DFT results

Formula	Symmetry	System	Method	Remark	Result	expt.
hcp iron	-	Zn substitutional (Zn_{Fe}), 1 of 36 replaced	DFT-PBEsol	doubtful	lattice constant a 2.436 Å; lattice constant c 3.880 Å; mean distance from the doped site to its 12 nearest neighbours 2.466 Å	-
YAg7Al5	C2, #5	Ga-on-Al substitution (Ga_{Al}) (next to 6 Ag and 4 Al), 1 of 10 replaced	DFT (r2SCAN)	-	lattice constant a 10.66 Å; lattice constant b 9.150 Å; lattice constant c 5.359 Å; mean distance from the doped site to its 10 nearest neighbours 2.816 Å; change in volume per atom 0.020 %	-
Ir3Co	P-6m2, #187	Ru-on-Co substitution (Ru_{Co}), 1 of 9 replaced	DFT (r2SCAN)	-	lattice constant a 2.701 Å; lattice constant c 8.620 Å; mean distance from the doped site to its 12 nearest neighbours 2.662 Å; change in volume per atom 0.507 %	-
Hf7ZrN8	P-1, #2	-	DFT (r2SCAN)	-	lattice constant a 3.206 Å; lattice constant b 7.169 Å; lattice constant c 8.480 Å	-
MgCd2ZnO4	Cm, #8	N-on-O substitution (N_{O}) (site 6 of 8), 6.25% N substitution	DFT (r2SCAN)	-	lattice constant a 12.52 Å; lattice constant b 3.417 Å; lattice constant c 11.94 Å; mean distance from the doped site to its 4 nearest neighbours 2.085 Å; change in volume per atom 0.348 %	-
magnesium orthosilicate (Mg2SiO4)	P-3m1, #164	Pd-on-Si substitution (Pd_{Si}), 1 of 6 replaced	DFT (r2SCAN)	-	lattice constant a 5.977 Å; lattice constant c 4.853 Å; mean distance from the doped site to its 4 nearest neighbours 1.995 Å; change in volume per atom 2.178 %	-
La2S2Po	P-3m1, #164	-	DFT (r2SCAN)	-	lattice constant a 4.761 Å; lattice constant c 7.975 Å	-
Pd2InS3	P-3m1, #164	Sn-on-In substitution (Sn_{In}), 1 of 6 replaced	DFT (r2SCAN)	-	lattice constant a 7.214 Å; lattice constant c 5.075 Å; mean distance from the doped site to its 6 nearest neighbours 2.774 Å; change in volume per atom 0.257 %	-
BaMg11Zn	P-1, #2	-	DFT (r2SCAN)	-	lattice constant a 5.835 Å; lattice constant b 7.901 Å; lattice constant c 7.914 Å	-
IrGeSe	P-1, #2	-	DFT (r2SCAN)	-	lattice constant a 6.150 Å; lattice constant b 6.156 Å; lattice constant c 6.262 Å	-
orthorhombic copper zinc silicon selenide	-	Cd-on-Zn substitution (Cd_{Zn}), 12.5% Cd substitution	hybrid DFT (HSE06)	-	lattice constant a 7.809 Å; lattice constant b 6.839 Å; lattice constant c 6.498 Å; mean distance from the doped site to its 4 nearest neighbours 2.641 Å; change in volume per atom 0.737 %	-
Sc4RuCo3	P4/mmm	Lu substituting for Sc (next to 8 Co), 1 in 16	DFT-PBEsol	-	lattice constant a 3.112 Å; lattice constant c 12.37 Å; mean distance from the doped site to its 8 nearest neighbours 2.713 Å; change in volume per atom 0.783 %	-
hexagonal iron germanide	P6/mmm, #191	Re-on-Ge substitution (Re_{Ge}) (site 2 of 2), 1 of 18 replaced	DFT-PBEsol	-	lattice constant a 4.891 Å; lattice constant c 3.996 Å; mean distance from the doped site to its 6 nearest neighbours 2.495 Å; change in volume per atom 0.256 %	-
ZrPdNiSn	F-43m, #216	-	DFT (r2SCAN)	-	lattice constant a 6.446 Å	-
GdPdCd	P31m, #157	Pt-on-Pd substitution (Pt_{Pd}) (next to 6 Cd and 3 Gd), 1 of 9 replaced	DFT-PBEsol	-	lattice constant a 7.519 Å; lattice constant c 3.918 Å; mean distance from the doped site to its 9 nearest neighbours 2.844 Å; change in volume per atom 0.144 %	-
Ag2ZnSiTe4	I-42m, #121	Al-on-Si substitution (Al_{Si}), 1 of 5 replaced	DFT (r2SCAN)	-	lattice constant a 6.069 Å; lattice constant c 13.03 Å; mean distance from the doped site to its 4 nearest neighbours 2.630 Å; change in volume per atom 0.113 %	-
NbCoCuIn	F-43m, #216	-	DFT (r2SCAN)	-	lattice constant a 6.165 Å	-
As	P-3m1	-	r2SCAN+D3(BJ)	-	lattice constant a 3.582 Å; lattice constant c 4.509 Å	As (P-3m1): a = 3.61 Å (film, 1 layer, low-energy electron diffraction)
In2AlAsSb2	P1	-	DFT (r2SCAN)	-	lattice constant a 4.441 Å; lattice constant b 6.276 Å; lattice constant c 7.654 Å; density 5.163 g/cm³; mean distance to the nearest neighbour 2.601 Å; mean distance from In to its 4 nearest neighbours 2.765 Å	-
LaH2I	R-3m, #166	-	HSE06+D3	-	lattice constant a 4.087 Å; lattice constant c 34.51 Å; density 5.344 g/cm³; mean distance to the nearest neighbour 2.593 Å; mean spacing of the layers 11.51 Å	-
NbVC	P3m1, #156	Ge-on-C substitution (Ge_{C}) (next to 6 V), 1 of 12 replaced	DFT (r2SCAN)	-	lattice constant a 3.065 Å; lattice constant c 14.26 Å; mean distance from the doped site to its 6 nearest neighbours 2.293 Å; change in volume per atom 2.945 %	-
Hf4Ti3C3N4	R3m	Mn substituting for Ti (site 2 of 3), 16.7% Mn	DFT (r2SCAN)	-	lattice constant a 3.171 Å; lattice constant c 53.94 Å; mean distance from the doped site to its 6 nearest neighbours 2.262 Å; change in volume per atom 0.798 %	-
Mo2SeTe3	P2/m, #10	I-on-Se substitution (I_{Se}), 1 of 4 replaced	r2SCAN+rVV10	-	lattice constant a 6.064 Å; lattice constant b 3.497 Å; lattice constant c 14.03 Å; mean distance from the doped site to its 3 nearest neighbours 2.761 Å; change in volume per atom 1.546 %	-
Cd6STe5	P3m1, #156	Bi-on-Te substitution (Bi_{Te}) (site 1 of 5), 1 of 15 replaced	DFT (r2SCAN)	-	lattice constant a 4.546 Å; lattice constant c 22.54 Å; mean distance from the doped site to its 4 nearest neighbours 2.844 Å; change in volume per atom 0.278 %	-
B20 CoSi	P213	Rh substituting for Si, 1 in 16	DFT (r2SCAN)	-	lattice constant a 4.410 Å; mean distance from the doped site to its 13 nearest neighbours 2.564 Å; change in volume per atom 1.817 %	-
V3Mo	Fm-3m, #225	-	DFT (r2SCAN)	-	lattice constant a 6.039 Å	-
SrAu2Sn2	P-1, #2	-	DFT (r2SCAN)	-	lattice constant a 4.647 Å; lattice constant b 5.144 Å; lattice constant c 6.146 Å; density 9.366 g/cm³; mean distance to the nearest neighbour 2.876 Å; mean distance from Au to its 6 nearest neighbours 2.833 Å	-
Rh3Sn	I4/mmm, #139	-	DFT (r2SCAN)	-	lattice constant a 3.998 Å; lattice constant c 7.587 Å	-
ScTiSi	-	(001) surface slab, ~7 Å thick, indexed on the ordered crystal's axes	DFT-PBEsol	-	lattice constant a 3.837 Å; mean distance to the nearest neighbour 2.711 Å; height between the outermost atoms 4.832 Å	-
FeB2	-	(10-10) film, about 10 Å thick	DFT-PBEsol	-	lattice constant a 2.787 Å; lattice constant b 6.703 Å; mean distance to the nearest neighbour 1.831 Å; height between the outermost atoms 7.747 Å	-
ZrCo4Cu	F-43m	-	DFT (r2SCAN)	-	lattice constant a 6.735 Å	-
Ga5AlN5As	Cm, #8	-	DFT (r2SCAN)	-	lattice constant a 12.22 Å; lattice constant b 3.306 Å; lattice constant c 7.909 Å	-